K2S5 [C2/m] by HLE17 -> calculated lowest direct bandgap 2.015 eV
MnPd [P4/mmm], at 12 GPa by DFT-PBEsol (remark: not the ground state; doubtful) -> length of lattice vector a 2.831 Å, unit cell dimension c 3.373 Å, maximum distance from Mn to its first-shell neighbors 2.831 Å [measured: MnPd (P4/mmm) at ambient pressure: a = 2.877, c = 3.585 Å (diffraction)]
Al$_{3}$Ga$_{3}$N$_{7}$Sc [Cm] by MACE-MPA-0 (machine-learned potential) -> isotropic shear modulus μ (Hill approximation) 87.39 GPa, VRH-averaged elastic modulus E 222.7 GPa, Poisson's ratio from the Hill-averaged bulk and shear moduli 0.274, polycrystalline longitudinal elastic wave velocity v$_{l}$ 7.962 km/s, transverse acoustic velocity v$_{T}$ in polycrystalline form 4.443 km/s, Debye characteristic temperature from elastic data 650.5 K
CsK2Ag3C6 [C2/m] by DFT-r2SCAN -> directionally averaged hole effective mass (harmonic mean) 0.988 mₑ
AlLa$_{12}$Zn$_{3}$ [P4/mmm] by PET-MAD-S 1.6 (machine-learned potential) (remark: without LO-TO splitting) -> top zone-centre optical mode 194 cm⁻¹
CaN$_{2}$Zr [R$\bar{3}$m], on the lattice of SrZrN2 by DFT-HSE06 -> calculated lowest direct bandgap 2.229 eV
AgF$_{6}$S$_{16}$Sb [C2/c], at 1 GPa by DFT (LDA) -> V/N 18.6 Å³/atom [measured: AgF6S16Sb (C2/c) at ambient pressure: volume = 21.92 Å³/atom (diffraction)]
Mg2LaAs2 [P-3m1], +1.5% biaxial strain in the (0001) plane by DFT-r2SCAN -> V/N 24.5 Å³/atom